DFT results

DFT (LDA) run on 1T-PtSe₂, Mg incorporated on the Pt sublattice, Mg doping level: 11.1% finished: density of states N(E) averaged over approximately E_F ± 0.4 eV = 0.310 states/eV per atom
DFT-PBEsol run on V₃CrMn intermetallic in Cmcm (remark: without LO-TO splitting) finished: highest optical phonon frequency at Γ = 336 cm-1
hybrid DFT (HSE06) run on TiTa₆W intermetallic in Pm3̄, Hf incorporated on the Ti sublattice, substituted fraction x = 1/4 (remark: doubtful: it includes the strain energy of another functional's geometry) finished: substitutional energy = 0.49 eV
DFT (LDA) run on NaAgIn₂Te₄ (sodium silver indium telluride) in I4̄2m (remark: doubtful: the gap is so narrow that the bands may be inverted) finished: average electron effective mass = 0.05 m_0
DFT-PBEsol run on Fe₅Co₃ intermetallic in I4/mmm, (100) face, slab thickness = 9.9 Å finished: density of states N(E) averaged over approximately E_F ± 0.2 eV = 0.683 states/eV per atom, maximum site-projected spin moment = 2.838 μB
MGGAC run on TaSnS₄ (tantalum tin sulfide) in P2₁/m, Sb incorporated on the Ta sublattice, substituted fraction x = 1/4 finished: density of states N(E) averaged over approximately E_F ± 0.4 eV = 0.244 states/eV per atom
rev-vdW-DF2 run on Lu₃Sb₃TeO₁₂ in P1 finished: average electron effective mass = 1.30 m_0
PET-OMAD-S (machine-learned potential) run on CaAgBi intermetallic in P6₃mc, (101̄0) face, slab thickness = 8.3 Å finished: surface energy = 0.84 J m⁻²
PET-OMAD-S (machine-learned potential) run on VMo₄Ir₅ intermetallic in P4/mmm finished: volume = 14.3 A^3/atom
r2SCAN+SOC run on CaPt₃Al₂ intermetallic in P6/mmm finished: density of states N(E) averaged over approximately E_F ± 0.4 eV = 0.280 states/eV per atom
DFT-PBEsol run on Cd3ZnS4 in P-4m2, Ga substituting for Cd (site 2 of 2), 1 in 12 finished: theoretical largest spacing between adjacent energy levels near the Fermi level = 1.061 eV, theoretical HOMO-LUMO gap = 0.000 eV
hybrid DFT (HSE06) run on Fe₄Pt₅Ni₄ intermetallic in P1̄, neutral Ni-on-Pt antisite (next to 4 Fe and 8 Pt), 26 atoms per supercell, pure elements as reference (remark: doubtful: it includes the strain energy of another functional's geometry) finished: defect formation enthalpy ΔH_f = 0.07 eV
DFT (LDA) run on Ga₅AlSb₆ (gallium aluminum antimonide) in Pmm2, In incorporated on the Ga sublattice (site 2 of 3), substituted fraction x = 1/10 finished: substitutional energy = 0.18 eV
DFT (r2SCAN) run on GaAlN₂ (gallium aluminum nitride) in Cm finished: unit-cell parameter a = 11.55 Å, b = 3.147 Å, c lattice constant = 5.445 Å, density ρ = 4.746 g/cm³, mean NN distance = 1.902 Å, β angle of the conventional unit cell = 118.1 °
PBEsol+DMFT run on Ta₃Mn₇FeAl intermetallic in P3m1, neutral Ta monovacancy (next to 3 Al, 3 Fe, 9 Mn and 1 Ta), 36-site supercell finished: maximum PM-phase persistent d-shell moment = 0.909 μB, largest instantaneous d-shell moment m_inst = 2.250 μB
DFT (r2SCAN) run on Cr₂Co₂Ni₃Pt intermetallic in Fmmm (remark: doubtful) finished: formation energy from the elements = 0.05 eV/atom
r2SCAN+D3(BJ)-ATM run on InGeS₃ in C2/m finished: formation energy from the elements = -0.55 eV/atom
hybrid DFT (HSE06) run on In₅P₃As₂ in C2, (100) face, slab thickness = 9.4 Å finished: ionization potential = 4.89 eV
hybrid DFT (HSE06) run on avogadrite (KBF₄) in Pnma, (100) face, slab thickness = 13.0 Å finished: ionization potential = 9.67 eV
hybrid DFT (HSE06) run on CdZn4SeTe4 in Cm, neutral Te vacancy (site 4 of 4), 30-atom cell, from the pure elements finished: defect formation enthalpy ΔH_f = 3.29 eV
MS-B86bl run on MgY2Pt3Ge4 in P-4m2, neutral Y vacancy, 30-atom cell finished: density of states N(E) averaged over approximately E_F ± 0.4 eV = 0.427 states/eV per atom
AM05 run on MnNbO4 in I-4m2, (100) surface, 3.9 Å film finished: ionization potential = 6.14 eV
DFT-PBEsol run on Mo5Ir4Rh in P4/mmm finished: frequency of the lowest Γ-point optical mode (negative values denote imaginary frequencies) = 59.71 cm-1
DFT-PBEsol run on NbWS₂Te₂, neutral S-on-Te antisite (next to 2 Nb and 1 W) in a sheet, 36-site supercell finished: density of states N(E) averaged over approximately E_F ± 0.4 eV = 0.549 states/eV per atom
DFT (LDA) run on Y₂InN (yttrium indium nitride) in Cmcm, (110) face, slab thickness = 10.3 Å (remark: doubtful: it includes the strain energy of another functional's geometry) finished: surface energy = 1.60 J m⁻²
DFT (r2SCAN) run on La₃Ni₂N₃P₂ in I4/mmm, (100) face, slab thickness = 3.8 Å finished: density of states N(E) averaged over approximately E_F ± 0.2 eV = 0.494 states/eV per atom
DFT-PBEsol run on Zn₃Al₃AsP₂S₃ in Cm finished: bulk modulus B = 78 GPa
DFT-PBEsol run on Ti₃Ir₂Ge₃ (titanium iridium germanide) in P6̄2m finished: volume = 15.5 A^3/atom
optPBE-vdW run on Zr₂PdNi₃Al₂ intermetallic in P3m1 finished: density of states N(E) averaged over approximately E_F ± 0.4 eV = 0.645 states/eV per atom
HISS run on TiSn₃S₅Se₃ in P1, neutral S monovacancy (site 2 of 5), 24-site supercell finished: density of states N(E) averaged over approximately E_F ± 0.4 eV = 0.102 states/eV per atom
DFT (r2SCAN) run on Sc₂AgCd intermetallic in Pmma finished: density of states N(E) averaged over approximately E_F ± 0.4 eV = 0.840 states/eV per atom
HISS run on Cd3Zn2Te5 in I-4m2 finished: theoretical direct gap E_g,dir = 2.005 eV, hole effective mass (harmonic mean over directions) = 0.259 m_0; vs experimental value: Zn0.40Cd0.60Te (alloy, F-43m): band gap 1.84 eV (film, 4.5 K, exciton photoluminescence plus binding energy)